Simulation summary

Calculations on Sn₃SiC₆ [R3m] with r2SCAN+rVV10 yield an average DOS within approximately ±0.2 eV of the Fermi level of 0.190 states/eV per atom.

With HSE12, we obtain for Sb₂SSe₂ [P3̄m1] a calculated lowest direct band-gap energy E_dir of 0.517 eV. When Sb2SSe2 (alloy, Pnma) is measured, the band gap is 1.25 eV (nanostructure, optical absorption).

Calculations on Y₃ScO₆ (yttrium scandium oxide) [R3] (-1.6% uniaxial strain along [0001]) with PET-OMAD-S (machine-learned potential) yield a volume of 13 Å³/atom.

With DFT-r2SCAN, we obtain for Co2PdFe4 [I4mm] (+0.8% biaxial strain in the (110) plane) an average DOS within approximately ±0.2 eV of the Fermi level of 0.507 states/eV per atom, a spin polarization near EF of -51.68 %, a max. atomic spin moment ms of 3.134 μ_B, an elastic strain energy of 1.462 meV per atom and a mean in-plane stress (negative in compression) of 2.367 GPa.